{"compound": "SnAu2Sb", "space_group": "R-3m, #166", "method": "BEEF-vdW", "electronic DOS in a window of about ±0.2 eV centered on the Fermi energy [states/eV per atom]": 0.475, "average band velocity magnitude at E_F [10⁵ m/s]": 9.397}
{"compound": "LaCoSi3", "space_group": "I4mm", "method": "DFT (LDA)", "electronic DOS in a window of about ±0.2 eV centered on the Fermi energy [states/eV per atom]": 0.371}
{"compound": "AuZr3N", "space_group": "Pm-3m, #221", "method": "DFT (r2SCAN)", "electronic DOS in a window of about ±0.2 eV centered on the Fermi energy [states/eV per atom]": 0.592}
{"compound": "AgMgSb", "space_group": "P63mc, #186", "method": "hybrid DFT (HSE06)", "electronic DOS in a window of about ±0.2 eV centered on the Fermi energy [states/eV per atom]": 0.084}
{"compound": "In3V4", "space_group": "P6/mmm, #191", "system": "constrained to the Ti4In3 lattice", "method": "DFT (r2SCAN)", "remark": "doubtful", "electronic DOS in a window of about ±0.2 eV centered on the Fermi energy [states/eV per atom]": 0.734, "spin polarisation near the Fermi level [%]": 34.39, "largest local spin magnetic moment μ_spin [μ_B]": 2.369}
{"compound": "Cu2Sb-type MnAlGe", "space_group": "P4/nmm", "system": "-2% uniaxial strain along [001]", "method": "DFT (PBEsol)", "electronic DOS in a window of about ±0.2 eV centered on the Fermi energy [states/eV per atom]": 0.586, "spin polarisation near the Fermi level [%]": -60.72, "largest local spin magnetic moment μ_spin [μ_B]": 1.701, "strain energy [meV atom⁻¹]": 4.495, "uniaxial tensile stress (negative in compression) [GPa]": -4.644, "experimental value": "unstrained MnAlGe (P4/nmm): ordered moment = 1.4 μB (powder, for Mn, neutron diffraction)"}
{"compound": "CuO", "space_group": "P42/mmc, #131", "system": "constrained to the AgO lattice", "method": "DFT (LDA)", "electronic DOS in a window of about ±0.2 eV centered on the Fermi energy [states/eV per atom]": 0.608, "average band velocity magnitude at E_F [10⁵ m/s]": 2.782}
{"compound": "Sn3CoMn2", "space_group": "Cmmm, #65", "method": "LDA (VWN)", "remark": "doubtful: the result may owe much to the strain of another method's geometry", "electronic DOS in a window of about ±0.2 eV centered on the Fermi energy [states/eV per atom]": 0.951, "spin polarisation near the Fermi level [%]": -36.80, "largest local spin magnetic moment μ_spin [μ_B]": 2.435}
{"compound": "SnAuSb", "space_group": "Pmn21, #31", "system": "constrained to the NiSnSb lattice", "method": "r2SCAN+rVV10", "electronic DOS in a window of about ±0.2 eV centered on the Fermi energy [states/eV per atom]": 0.405}
{"compound": "Al3NiW2", "space_group": "R-3m, #166", "system": "[0001] axis strained uniaxially by -3%", "method": "hybrid DFT (HSE06)", "electronic DOS in a window of about ±0.2 eV centered on the Fermi energy [states/eV per atom]": 0.277, "strain energy [meV atom⁻¹]": 17.84, "uniaxial tensile stress (negative in compression) [GPa]": -14.35}
{"compound": "L12 FePd3", "space_group": "Pm-3m", "method": "rev-vdW-DF2", "electronic DOS in a window of about ±0.2 eV centered on the Fermi energy [states/eV per atom]": 1.027, "average band velocity magnitude at E_F [10⁵ m/s]": 2.756, "spin polarisation near the Fermi level [%]": -54.41, "largest local spin magnetic moment μ_spin [μ_B]": 3.235, "experimental value": "ordered moment = 3 μB (Cu3Au (L1_2) type, ordered, for Fe, extrapolated to 0 K, neutron diffraction and magnetization)"}
{"compound": "Ru3Zr2GeSi3", "space_group": "Amm2, #38", "system": "constrained to the Zr2Ru3PdSi3 lattice", "method": "HSE12", "electronic DOS in a window of about ±0.2 eV centered on the Fermi energy [states/eV per atom]": 0.305}